According to PET-OMAD-S (machine-learned potential), V3SeS [Cmcm] (remark: doubtful: it includes the strain energy of another functional's geometry) has a formation energy of -0.73 eV per atom.
At the optB88-vdW level, LaPdPtGe2 [C2] (remark: doubtful: it includes the strain energy of another functional's geometry) shows a formation energy of -0.83 eV per atom.
According to r2SCAN-L, CaTl2Bi2 [I4/mmm] has an electronic density of states near the Fermi level (within about 0.2 eV) of 0.507 states/eV per atom.
According to r2SCAN meta-GGA, Ag2Cd2InGa [Pm] ((001) plane strained biaxially by +2.4%) has a volume of 20.5 Å^3/atom.
According to BEEF-vdW, Pb7STe6 [C2/m] has a calculated smallest direct gap of 0.760 eV.
According to r2SCAN+rVV10, W2Mo2SeTe7 [P3m1] has a formation energy of -0.23 eV per atom.
At the r2SCAN meta-GGA level, Nb2Ga3 [Cmcm] (remark: doubtful: it includes the strain energy of another functional's geometry) shows a formation energy of -0.19 eV per atom.
According to PET-OMat-S (machine-learned potential), Ga2TaNbO8 [Cmmm] (at 6 GPa) has a bulk modulus B of 215 GPa.
According to PET-OMAD-S (machine-learned potential), Ga5AlSb3As3 [P3m1] has a volume of 25.7 Å^3/atom.
According to HSE06 hybrid DFT, Fe2MnPd [Fm-3m] (remark: doubtful: the cells may be in different spin or electronic states, so their differences needn't come from the stated change) has a formation energy of 0.04 eV per atom.
At the r2SCAN meta-GGA level, NaCrTe2 [P-3m1] shows a net magnetic moment μ of 0.75 μB/atom. In the lab, NaCrTe2 (P-3m1) shows a saturation moment per atom of 0.65 μB (single crystal, in a saturating field, 2 K, SQUID magnetometry).
According to HSE06+D3, C8H20Cu2I2N4S4 [P-1] has a calculated Eg of 3.31 eV.